First-principles data

LDA gives the cadmium oxide CdO (P6₃/mmc, No. 194) a density of states within about 0.2 eV of the Fermi energy of 0.138 states/eV per atom and a ⟨vF⟩ of 1.737 10⁵ m/s.
HSE gives the (100) surface of CdZn2SSe2 (I-4m2) (6.0 Å film) a surface formation energy of 0.4 J/m^2.
r²SCAN gives In replacing Pd (InPd) in B2 MnPd (1 in every 16 substituted) (remark: not the ground state; doubtful) a ΔE_sub of 1.0 eV.
HSE predicts that the (100) surface of In2Ga3P5 (I-4m2) (5.9 Å film) has a valence band maximum below the vacuum level of 5.6 eV.
HSE gives the (100) surface plane of Pd-Cu compound PdCu₈ (I4/mmm, No. 139) (15.3 Å thin film) (remark: doubtful: it includes the strain energy of another functional's geometry) a surface formation energy of 1.5 J/m^2.
mTASK gives a 2D sheet of ordered GaTe₀.₂₅Se₀.₂₅S₀.₅ (Pm, No. 6) (thickness of 3 layers) (remark: doubtful) a valence band maximum below the vacuum level of 4.8 eV.
HSE gives the (001) surface plane of Ru-Ni compound Ru₂Ni (Cmcm, No. 63) (6.3 Å thin film) an E_vac − EF of 5.1 eV.
GGA-PBEsol gives a neutral Co vacancy in Mo2Ru3Co3 (P-6m2) (24-atom cell) a density of states within about 0.4 eV of the Fermi energy of 1.021 states/eV per atom.
LDA predicts that the nickel carbide Ni₂C (I4/mcm, No. 140) has a density of states within about 0.4 eV of the Fermi energy of 0.544 states/eV per atom.
BEEF-vdW predicts that F replacing O (FO) (6-fold site) in cesium calcium cadmium oxide Cs₂CaCd₂O₄ (C2/m, No. 12) (1 in every 12 substituted) (remark: doubtful: it includes the strain energy of another functional's geometry) has a ΔE_sub of -1.3 eV.
GGA-PBEsol predicts that the (100) surface of SrPdAuSi2 (I-4m2) (6.5 Å film) has a surface formation energy of 1.1 J/m^2.
r²SCAN+rVV10 predicts that Sn replacing Pt (SnPt) (site 1 of 2) in Pt-Al compound Pt₂Al (Pnma, No. 62) (1 in every 16 substituted) (remark: doubtful: it includes the strain energy of another functional's geometry) has a ΔE_sub of 1.2 eV.
r²SCAN predicts that a neutral Mg vacancy (VMg) in Mg-Mo-Pd compound MgMoPd₆ (P4/mmm, No. 123) (supercell of 32 atoms) has a density of states within about 0.4 eV of the Fermi energy of 0.642 states/eV per atom.
HSE predicts that a neutral Au antisite on the Ga site (AuGa) (site 2 of 3) in Ca-Au-Ga compound Ca₄AuGa₃ (Pmm2, No. 25) (supercell of 32 atoms) has a density of states within about 0.4 eV of the Fermi energy of 0.555 states/eV per atom.
GGA-PBEsol gives the yttrium scandium gallium carbide YSc₂GaC (P4/mmm, No. 123) an atomic volume of 19 A^3/atom.
r²SCAN+rVV10 predicts that a neutral Mo vacancy (VMo) (site 2 of 2) in tungsten molybdenum tin sulfide WMo₂SnS₈ (P3m1, No. 156) (36-atom cell, chemical potentials of the pure elements) has a formation energy E_f of 6.1 eV.
HLE17 gives ordered Ca₂Si₀.₅Ge₀.₅O₄ (Cmmm, No. 65) a calculated E_gap of 4.4 eV.
r²SCAN gives the (001) surface plane of tantalum tungsten carbide Ta₂WC₃ (I4/mmm, No. 139) (19.8 Å thin film) a density of states within about 0.2 eV of the Fermi energy of 0.348 states/eV per atom.
HISS predicts that the (110) surface of InGaSb2 (Pmc21) (11.6 Å film) has a calculated E_gap of 1.3 eV. Experiment gives bulk Ga0.5In0.5Sb (alloy, F-43m) a band gap of 0.34 eV.
optPBE-vdW gives the (100) surface of In3Ga2Sb5 (I-4m2) (4.5 Å film) a valence band maximum below the vacuum level of 4.9 eV.
HSE predicts that Sn replacing Ge (SnGe) in titanium germanide Ti₃Ge (I4/mmm, No. 139) (1 in every 9 substituted) has a ΔE_sub of 0.6 eV.
MS0 gives the (110) surface plane of tantalum molybdenum oxide TaMoO₄ (I4₁md, No. 109) (9.7 Å thin film) an E_vac − EF of 5.2 eV.
HSE predicts that Zn replacing Ti (ZnTi) in pseudobrookite-type MgTi₂O₅ (1 in every 12 substituted) has a calculated widest gap in the density of states around EF of 1.874 eV, a calculated HOMO-LUMO gap of 0.913 eV, a total spin magnetic moment of the cell of 2 Bohr magnetons and a largest local spin magnetic moment μ_spin of 0.714 Bohr magnetons. When undoped MgTi2O5 (Cmcm) is measured, the band gap is 3.6 eV (298 K).
BEEF-vdW predicts that a (100) film of HfTaSi (about 11 Å thick (on the ordered crystal's own axes), with Zr for the outermost Ta) has an E_vac − EF of 4.0 eV.
LDA gives the ordered Sr₀.₅Ca₀.₅Ag (110) surface (P4/mmm, No. 123) (10.6 Å thin film) (remark: doubtful: it includes the strain energy of another functional's geometry) a surface formation energy of 0.8 J/m^2.
SevenNet-l3i5 (machine-learned potential) gives the Hf-Mn-Fe compound Hf₃Mn₂Fe (P4/mmm, No. 123) a K0 of 153 GPa.
vdW-DF2 predicts that Bi replacing Si (BiSi) (next to 4 Mo, 1 Si and 4 Ti) in titanium molybdenum silicide Ti₂Mo₃Si₄ (P2₁/c, No. 14) (1 in every 16 substituted) (remark: doubtful: it includes the strain energy of another functional's geometry) has a ΔE_sub of 3.2 eV.
PBEsol+U gives Fe replacing Pt (FePt) in a sheet of platinum sulfide PtS₂ (25% Fe substitution) a total spin magnetic moment of the cell of 2 Bohr magnetons and a largest local spin magnetic moment μ_spin of 2.615 Bohr magnetons.
LDA gives MgV2O4 (I41/amd) a density of states within about 0.4 eV of the Fermi energy of 0.674 states/eV per atom and a largest local spin magnetic moment μ_spin of 1.759 Bohr magnetons. As measured, MgV2O4 (I41/amd) has an ordered moment of 0.7 μB (for V, neutron diffraction).
MS-PBEl predicts that the (11-20) surface of Rb3Na2AuSb2 (R-3m) (11.5 Å film) (remark: doubtful: it includes the strain energy of another functional's geometry) has a surface formation energy of 0.3 J/m^2.
PET-OMat-S (machine-learned potential) gives the (101) surface plane of hafnium niobium nitride HfNb₂N (P4/nmm, No. 129) (9.3 Å thin film) a surface formation energy of 2.1 J/m^2.
GGA-PBEsol predicts that the AcCN₂F (010) surface (P2₁/m, No. 11) (10.3 Å thin film) has a calculated Eg (direct) of 3.479 eV.